Simulation summary

DFT (PBE) predicts that Bi₂Pb₃Ca₈K₂ [I4/mmm, no. 139] has an average volume per atom of 39.0 Å^3/atom.

DFT (r2SCAN) gives TaHfBa₂O₆ [Fm3̄m, no. 225] an average volume per atom of 14.1 Å^3/atom.

DFT (r2SCAN) predicts that InPt₂Sc [R3̄m, no. 166] has an average volume per atom of 17.8 Å^3/atom.

DFT (r2SCAN) predicts that Ba2SmCu3O6 [P4/mmm] has an average volume per atom of 14.9 Å^3/atom.

DFT (PBEsol) predicts that Na2CuAs [Cmcm] has an average volume per atom of 20.5 Å^3/atom.

r2SCAN+U gives WMn₂CoO₆ [R3, no. 146] an average volume per atom of 11.3 Å^3/atom.

DFT (PBE) gives CdTl₂BrCl₃ [Ama2, no. 40] an average volume per atom of 35.7 Å^3/atom.

DFT (PBE) gives h-Al₂Ti an average volume per atom of 16.0 Å^3/atom. Measurements on it find a volume of 16.09 Å³/atom (diffraction).

r2SCAN+U predicts that CaPtF6 [R-3] has an average volume per atom of 14.6 Å^3/atom. As measured, it has a volume of 14.64 Å³/atom (diffraction).

DFT (PBE) predicts that zinc telluride (ZnTe) [R3c, no. 161] has an average volume per atom of 35.9 Å^3/atom. In the lab, ZnTe (F-43m) shows a volume of 28.22 Å³/atom (diffraction).

hybrid DFT (HSE06) predicts that HfZnO₃ [R3c, no. 161] has an average volume per atom of 11.6 Å^3/atom.

r2SCAN+rVV10 gives IrSBr [Pmmn, no. 59] an average volume per atom of 21.9 Å^3/atom.

DFT (r2SCAN) gives AgMgLiC₄ [C2, no. 5] an average volume per atom of 14.9 Å^3/atom.

DFT (r2SCAN) gives ThCr2Si2-type TlCo2Se2 [I4/mmm] an average volume per atom of 20.9 Å^3/atom. In experiments on it, the volume is 19.73 Å³/atom (diffraction).

DFT (PBE) predicts that OsGdB₂ [Pnma, no. 62] has an average volume per atom of 12.7 Å^3/atom.

DFT (r2SCAN) gives KCaP [P63/mmc] an average volume per atom of 25.2 Å^3/atom.

DFT (r2SCAN) predicts that PtHf₆As₂ [P6̄, no. 174] has an average volume per atom of 19.4 Å^3/atom.

DFT (r2SCAN) predicts that WLaBaRbO₆ [R3, no. 146] has an average volume per atom of 15.9 Å^3/atom.

r2SCAN+U+rVV10 predicts that CoAg₂I₄ [I4̄2m, no. 121] has an average volume per atom of 35.1 Å^3/atom.

DFT (r2SCAN) gives Sn₃Zr₃Sc₂ [P6₃/mcm, no. 193] an average volume per atom of 22.6 Å^3/atom.

DFT (PBE) gives LuSCl [Pmmn, no. 59] an average volume per atom of 29.7 Å^3/atom.

DFT (r2SCAN) gives AlCuMn₂Si₃ [I4mm, no. 107] an average volume per atom of 11.5 Å^3/atom.

DFT (PBE) predicts that lithium iron sulfide (Li₂FeS₂) [P3m1, no. 156] has an average volume per atom of 15.9 Å^3/atom.

DFT (r2SCAN) gives GaNa₃SiO₅ [Pna2₁, no. 33] an average volume per atom of 12.9 Å^3/atom.